Compound & Symmetry & System & expt. & Theory & Result \\
\hline
MnGeF4 & R-3m, rhombohedral & - & - & r2SCAN-L & largest spin moment on one atom 4.640 μB \\
GdKSe2 & R-3m, rhombohedral & - & - & B3PW91 & largest spin moment on one atom 6.859 μB \\
monoclinic double perovskite Sr2CrSbO6 & C2/m, monoclinic & collinear up-up-down state & Sr2CrSbO6 (P-1): ordered moment = 2.368 μB (for Cr, 2 K, neutron powder diffraction) & HSE06 & largest spin moment on one atom 2.818 μB; energy relative to the parallel start 0.949 meV per Cr atom \\
Lu3FeO6 & Cmc2_1, orthorhombic & - & - & r2SCAN & largest spin moment on one atom 3.938 μB; median energy of the optical transitions 8.979 eV \\